Calculated properties

Sc3Pb2 in R-3m was studied in r2SCAN-L, where its ΔHf equals -0.26 eV per atom.
gamma-H4NBr in P4/nmm was studied in r2SCAN+D3(BJ), where its highest Γ-point phonon frequency of the simulation cell equals 3268 cm^-1.
Within PBEsol, Al2B4N3P3 in C222 is found to have a GH of 113.4 GPa, an E_VRH of 282.8 GPa, a Hill-averaged Poisson ratio of 0.247, a speed of sound (longitudinal, polycrystalline) of 10.31 km/s and a speed of sound (shear waves, polycrystal) of 5.978 km/s.
Rh5Al3 in Cmmm was studied in HSE06, where its electronic DOS in a window of about ±0.2 eV centered on the Fermi energy equals 0.322 states/eV per atom, its GH equals 104.9 GPa, its E_VRH equals 272.6 GPa, its Hill-averaged Poisson ratio equals 0.300, its speed of sound (longitudinal, polycrystalline) equals 6.298 km/s and its speed of sound (shear waves, polycrystal) equals 3.368 km/s.
Within MS1, intermetallic Ti2InGa in P4/mmm is found to have a ΔHf of -0.43 eV per atom.
intermetallic TiPd7 in I4/mmm ((100)-plane biaxial strain: -1.2%) was studied in EAM (force field), where its mean atomic volume equals 15.1 Å3/atom.
rutile germanium dioxide (ε_[110] = -1%, uniaxial) was studied in LDA, where its static k value equals 13.0. In experiments on unstrained GeO2 (P42/mnm), the static permittivity is 14.5 (single crystal, in the basal plane, infrared reflectance).
Within HSE06, Ca4PI5 in C2/m is found to have a speed of sound (shear waves, polycrystal) of 1.783 km/s and a Debye temperature from elastic wave velocities of 177.1 K.